spinel MgV2O4 (Fd-3m): theory against experiment

Density. Calculations give 4.32 g/cm³ with r2SCAN+rVV10, 4.27 g/cm³ with SCAN, 4.27 g/cm³ with r²SCAN and 4.23 g/cm³ with GGA-PBE. In the lab it is 4.246 g/cm³ (spinel, X-ray density) and 4.31 g/cm³ (magnesiocoulsonite).

Volume. Calculations give 10.67 Å³/atom with GGA-PBE, 10.56 Å³/atom with SCAN, 10.41 Å³/atom with r2SCAN+rVV10 and 10.57 Å³/atom with r²SCAN. In the lab it is 10.66 Å³/atom (diffraction).